Computed values

Calculations on GaIn2B2N5 [Cm] with r2SCAN+D3(BJ) yield a mean electronic relative permittivity of 6.478 and a long-wavelength refractive index (mean over directions) of 2.545. Calculations on Cs2AgBiBr6 [Fm-3m] (at 6 GPa) with HSE03 yield a calculated smallest direct gap of 3.027 eV. In the lab, Cs2AgBiBr6 (Fm-3m) shows a smallest direct gap of 2.5 eV (film, optical absorption). With PBEsol, we obtain for ordered GaP0.75As0.25 [P3m1] (-1% biaxial strain in the (11-20) plane) a volume of 20.4 Å³ per atom. Calculations on MgHfZnGa [Pmmm] (on the lattice of MgTiZnGa) with HSE06 yield a density of states within about 0.2 eV of the Fermi level of 0.241 states/eV per atom and a mean Fermi velocity of 7.784 10⁵ m/s. With HISS+SOC, we obtain for cubic perovskite BaZrO3 (+3% shear strain between [110] and [001]) a calculated band gap of 5.32 eV. When unstrained BaZrO3 (cubic perovskite, Pm-3m) is measured, the band gap is 5.3 eV. With PBEsol, we obtain for 10H-SiC [P3m1] (+1% uniaxial strain along [0001], other dimensions held) (remark: without LO-TO splitting) a highest zone-center phonon frequency of 925 cm⁻¹. In experiments on unstrained SiC (3-layer polytype, F-43m), the highest zone-centre phonon is 795 cm⁻¹ (Raman). Calculations on Ti4NbCo [P4/mmm] (+2.25% shear strain between [001] and [100]) with PBEsol yield a density of states within about 0.2 eV of the Fermi level of 1.141 states/eV per atom, a spin polarisation near the Fermi level of -0.36 %, an energy relative to the unstrained cell of 1.331 meV/atom and a shear stress of 1.191 GPa. With PET-MAD-S 1.6 (machine-learned potential), we obtain for Ti2InB2 [Cmmm] a volume of 12.6 Å³ per atom.